DFT results

[DFT (LDA)] Rb3Sb2Br9 (P-3m1): V/N = 33 Å³ per atom; vs observed: volume 37.89 Å³/atom (diffraction)
[LC-ωPBE] marcasite-type RuP2 (Pnnm), on the r2SCAN structure: calculated band gap Eg = 5.3 eV; vs observed: optical gap 1.0 eV (ceramic, 298 K, approximate, sintered, diffuse reflectance)
[DFT-r2SCAN] Ba4Ge3S9Cl2 (P6_3): V/N = 29 Å³ per atom; vs observed: volume 27.96 Å³/atom (293 K, diffraction)
[DFT-r2SCAN] BaAg2SnS4 (barium silver tin sulfide) (I222): ΔHf = -0.9 eV per atom
[r2SCAN0] alpha-manganese molybdate (C2/m): spin moment per Mn atom = 4.23 μ_B
[B3LYP] scheelite SrWO4 (I41/a): V/N = 15 Å³ per atom
[r2SCAN+rVV10] Nb3Br8 (R-3m) (remark: with HSE06's ε∞): ω_max(Γ) with LO-TO splitting = 308 cm-1
[MS2] Nd10OSe14 (I4_1/acd): ΔHf = -2.1 eV per atom
[optB86b-vdW] bytízite (Cu3SbSe3): V/N = 20 Å³ per atom; vs observed: volume 20.70 Å³/atom (diffraction)
[DFT-HSE06] magnesite (MgCO3) (R-3c) (remark: of the electrons alone, at long wavelengths): n = 1.62, refractive index anisotropy (Δn) = 0.171; vs observed: refractive index 1.65 (magnesite, orientation-averaged, visible, relative to air), size of the birefringence 0.191 (magnesite, at 589 nm)
[DFT-r2SCAN] GdNO5H2 (P2_1): spin moment per Gd atom = 6.80 μ_B
[r2SCAN+D4] paraelectric cesium dihydrogen phosphate: cell length a = 4.899 Å, cell parameter along the b axis = 6.251 Å, unit-cell parameter c = 7.815 Å, lattice angle β = 107.99 deg; vs observed: a = 7.912, b = 6.383, c = 4.88 Å (X-ray diffraction, on the paper's own axes)
[r2SCAN, at 300 K with vibrations] cubic barium stannate: V/N = 14 Å³ per atom; vs observed: volume 13.87 Å³/atom (diffraction)
[DFT-r2SCAN] YAuGe (yttrium gold germanide) (P6_3mc): P-wave velocity = 4.18 km s⁻¹, transverse acoustic velocity = 2.28 km s⁻¹, Debye temperature = 273 K; vs observed: Debye temperature 289 K (calorimetric, T^3 term of the low-temperature specific heat)
[diffusion Monte Carlo] hexagonal cadmium sulfide, structure from r2SCAN with the rVV10 vdW correction: E_coh = 2.74 eV per atom; vs observed: cohesive energy 128 kcal/mol
[r2SCAN+rVV10] rutile nickel fluoride (P4_2/mnm): spin moment per Ni atom = 1.70 μ_B; vs observed: ordered moment 1.96 μB (rutile with small orthorhombic distortion below TN, single crystal, for Ni, 10 K, high-energy nonresonant magnetic x-ray diffraction)
[LAK] Li2In2GeS6 (Cc): V/N = 24 Å³ per atom; vs observed: volume 22.29 Å³/atom (296 K, diffraction)
[DD-r2SCANH with spin-orbit coupling] Ba2RbP5O15 (Pc), at the r²SCAN equilibrium geometry: calculated band gap Eg = 9.6 eV
[PBE0] VNaSi2O6 (C2/c): calculated direct band gap = 4.17 eV
[DFT (LDA)] Li2ZnGe (F-43m): cell length a = 5.976 Å; vs observed: a = 6.114 Å (diffraction)
[DFT (LDA)] NaB15 (sodium boride) (Imma): ΔHf = 0.0 eV per atom
[DFT-PBEsol] B1 magnesium oxide, at the r²SCAN equilibrium geometry (remark: on the structure from r²SCAN, of the electrons alone, at long wavelengths): n = 1.80, refractive index anisotropy (Δn) = 0.000; vs observed: refractive index 1.715 (at 1529.52 nm, 296.45 K)
[revPBE+D3] Fe7C3 (Pnma): single-crystal elastic constant C33 = 453 GPa, single-crystal elastic constant C44 = 123 GPa, single-crystal elastic constant C66 = 73.1 GPa
[PET-OMATPES (a learned potential that was trained on r2SCAN), at its own relaxed structure and not DFT's] TaPt3 intermetallic (P2_1/m): ΔHf = -0.8 eV per atom